| Formula | Space group | System | lab value | Functional | Remark | Result |
|---|---|---|---|---|---|---|
| GeBiSbTe4 | No. 119 | 2 GPa | - | r2SCAN meta-GGA | - | average volume per atom 31.3 Å³ per atom |
| K4BePAs | No. 160 | +1.12% [1-100]/[0001] shear strain | - | HSE06@PBE | - | theoretical bandgap energy 1.59 eV |
| CdHgZnTe3 | No. 8 | - | - | HSE06@PBE | - | theoretical bandgap energy 1.00 eV |
| Cr2ZrTiN4 | No. 25 | uniaxially strained by +1.5% along [010] | - | rSCAN | doubtful | net spin moment 0.55 μB/atom |
| TlI | No. 225 | ε_biax = +0.5% in the (001) plane | unstrained TlI (Cmcm): band gap 2.79 eV | WC | - | theoretical bandgap energy 2.14 eV |
| 24R-SiC | - | ε_biax = +1% in the (0001) plane | unstrained SiC (24-layer polytype, R3m): volume 10.37 Å³/atom (diffraction) | MACE-MPA-0 (machine-learned potential) | - | average volume per atom 10.7 Å³ per atom |
| PbGe2SnTe5 | No. 156 | - | - | rev-vdW-DF2 | - | formation energy -0.15 eV/atom |
| ZrNbF6 | No. 225 | - | - | SevenNet-0 (machine-learned potential) | - | elastic stiffness constant C11 235.5 GPa; elastic stiffness constant C12 31.46 GPa; elastic stiffness constant C44 -23.67 GPa |